Computed values

With PBE+U, we obtain for CsKV2F8 in P4/nmm a maximum local spin moment of 1.890 μB.
With DFT-r2SCAN, we obtain for V₃O₇F in Cmmm, #65 a maximum local spin moment of 0.000 μB.
Calculations on murashkoite (iron monophosphide) (+2.25% shear strain between [010] and [001]) with DFT-PBE yield a maximum local spin moment of 0.713 μB. In experiments on unstrained FeP (MnP-type orthorhombic, helimagnetic, Pnma), the ordered moment is 0.37 μB (for Fe, neutron diffraction).
With PBE+U, we obtain for Ca₃VO₄F in I4/mcm, #140 a maximum local spin moment of 1.800 μB.
Calculations on gold cadmium vanadium fluoride (AuCdVF₆) in P3̄1c, #163 with PBE+U yield a maximum local spin moment of 1.890 μB.
Calculations on sodium cobalt bismuth oxide (NaCo₄BiO₇) in Cmc2₁, #36 with DFT-r2SCAN yield a maximum local spin moment of 2.630 μB.
With r2SCAN+D3(BJ)-ATM, we obtain for CdCu₃SnSiO₈ in R3m, #160 a maximum local spin moment of 0.678 μB.
Calculations on chromium iron nitride (CrFeN₂) in P4̄m2, #115 (on the lattice of VFeN2) with DFT-PBEsol (remark: doubtful) yield a maximum local spin moment of 1.401 μB.